- In5GaNAs5 (Cm), -1.5% strain applied along the [001] axis: LDA volume 24.2 Å³ per atom
- BaMg2Bi2 (P-3m1): LAK volume 36.2 Å³ per atom; vs expt.: volume 33.63 Å³/atom (diffraction)
- B6N5P (P-62m), at 3 GPa: rev-vdW-DF2 volume 9.3 Å³ per atom
- WCr3O12 (Pm): rVV10 volume 12.2 Å³ per atom
- gallium antimonide (GaSb) (Pa-3): LDA volume 25.7 Å³ per atom
- Te2MoO9 (P-3m1): PET-OMat-S (machine-learned potential) volume 13.9 Å³ per atom
- ordered In0.5Ga0.5P0.5As0.5 (R3m): LDA volume 23.5 Å³ per atom
- Ca2ZnN2 (I4/mmm): PBEsol+D3(BJ) volume 15.1 Å³ per atom; vs expt.: volume 16.26 Å³/atom (diffraction)
- ordered Sn0.5Si1.5GeC (Pm), at 5 GPa: PBEsol volume 14.9 Å³ per atom
- CdCoO2 (P-4m2), +1% strain applied along the [110] axis: PBEsol volume 13.4 Å³ per atom
- YScInN3 (P3m1), -0.8% biaxial strain parallel to (11-20): MACE-MPA-0 (machine-learned potential) volume 13.0 Å³ per atom
- BaCaHfTiO6 (I-4), at 10 GPa: LDA volume 11.8 Å³ per atom
- cubic lead titanate (Pm-3m): LDA volume 11.7 Å³ per atom; vs expt.: PbTiO3 (P4mm): volume 12.68 Å³/atom (298 K, diffraction)
- ordered Ta0.5Nb0.5N (P-6m2): PBEsol volume 10.4 Å³ per atom
- Ag3In4 (I4/mmm): MACE-MPA-0 (machine-learned potential) volume 22.8 Å³ per atom
- 4H-silicon carbide, at 9 GPa: Tersoff (force field) volume 10.0 Å³ per atom; vs expt.: SiC (24-layer polytype, R3m) at ambient pressure: volume 10.37 Å³/atom (diffraction)
- ordered Sc0.5Al0.5N (P4/mmm), -0.8% biaxial strain parallel to (100): r2SCAN+D3(BJ) volume 9.8 Å³ per atom
- ordered In0.25Ga0.5Sc0.25N (P-42m), +1% strain applied along the [100] axis: PBEsol volume 13.1 Å³ per atom
- CdZnO2 (P3m1): PBEsol volume 13.9 Å³ per atom
- barium aluminum niobate (Ba2AlNbO6) (P4/mmm): PBEsol volume 12.7 Å³ per atom
- ordered Sn0.5Ge0.5Se0.25Te0.75 (Cm), -3% strain applied along the [001] axis: PET-MAD-S 1.6 (machine-learned potential) volume 29.0 Å³ per atom
- PtPd3Si4 (Pm), +3.6% biaxial strain parallel to (010): PBE volume 15.4 Å³ per atom
- AlPt3 (Pm-3m): r²SCAN volume 14.7 Å³ per atom
- HfSnS3Se (P3m1): PET-OMat-S+D3(BJ) (machine-learned potential) volume 23.0 Å³ per atom
- InGaTe2 (I222), -3% biaxial strain in the (001) plane: vdW-DF-C09 volume 28.6 Å³ per atom
- TiLi2Al (Fm-3m): r²SCAN volume 14.8 Å³ per atom
- CuMnSb (I-4m2): SevenNet-l3i5 (machine-learned potential) volume 18.8 Å³ per atom
- Al3P2As (P3m1), -1.2% biaxial strain parallel to (0001): PET-OMAD-S (machine-learned potential) volume 20.9 Å³ per atom
- ScAlO3 (Cm), +1% biaxial strain in the (100) plane: SevenNet-l3i5+D3(BJ) (machine-learned potential) volume 11.2 Å³ per atom; vs expt.: unstrained ScAlO3 (Pnma): volume 9.30 Å³/atom (293 K, diffraction)
- Mo3ReS4Te4 (Pm), at 2 GPa: rev-vdW-DF2 volume 20.4 Å³ per atom
- Mo6CoPt (Pm-3): MACE-MPA-0 (machine-learned potential) volume 15.2 Å³ per atom
- PbZnTe2 (I4/mcm), at 4 GPa: SevenNet-0 (machine-learned potential) volume 26.9 Å³ per atom